Computed values

- Mg<sub>3</sub>NiF<sub>8</sub> (No. 10), oxygen substituting for fluorine (O<sub>F</sub>) (site 2 of 4), x_O = 6.25%: HSE calculated gap between filled and empty levels 2.744 eV, net spin moment of the cell 5 μB, largest spin moment on one atom 1.794 μB
- Mn2VSbTe5 (P3m1), sheet, 2 layers: PBE+D3(BJ) magnetic moment 1.27 μB per atom
- Sr<sub>2</sub>HfTiO<sub>6</sub> (No. 87), (100) surface plane, 11.3-Å-thick slab: GGA-PBE electron affinity 3.05 eV
- spinel cadmium chromium sulfide: LAK calculated widest gap near the Fermi level 1.483 eV, calculated gap between filled and empty levels 1.483 eV; vs measured: optical gap 1.57 eV (spinel, absorption edge)
- B1 hafnium nitride: r2SCAN+rVV10 density of states within about 0.4 eV of the Fermi level 0.305 states/eV per atom
- rutile-type ruthenium(IV) oxide, nitrogen substituting for oxygen (N<sub>O</sub>), substitution level 1/16: GGA-PBEsol (remark: doubtful: the average over energy may be far from the value at the Fermi level itself, and can even change the other way) density of states within about 0.4 eV of the Fermi level 0.639 states/eV per atom
- rutile tin dioxide: revPBE calculated smallest direct gap 1.044 eV; vs measured: band gap 3.8 eV (rutile, powder, UV-vis-NIR diffuse reflectance)
- iron diantimonide (FeSb<sub>2</sub>), thin (010)-oriented layer, approx. thickness 13 Å, As instead of the outermost Sb: GGA-PBEsol work function 4.62 eV
- TaMo3Se5S3, sheet: r²SCAN (remark: doubtful: it includes the strain energy of another functional's geometry) formation energy -0.85 eV per atom
- Cs<sub>2</sub>NaFeF<sub>6</sub> (No. 225), (110) surface plane, 9.2-Å-thick slab: GGA-PBEsol electron affinity 4.83 eV
- GeBi2Se4 (R3m), sheet, 1 layer: HSE03 calculated band gap 0.29 eV
- Ba<sub>2</sub>Te<sub>3</sub> (No. 109), (110) surface plane, 4.7-Å-thick slab: optB88-vdW ionization energy 4.47 eV